Calculated properties

Calculations on monoclinic HgAu3Sr2 [Cm, no. 8] with r2SCAN+rVV10 yield a V/N of 24.9 Å3/atom.
As measured, VN (Fm-3m) has a volume of 8.79 Å³/atom (diffraction). Calculations on tetragonal vanadium(III) nitride [I4/mmm, no. 139] with r2SCANh yield a V/N of 9.1 Å3/atom.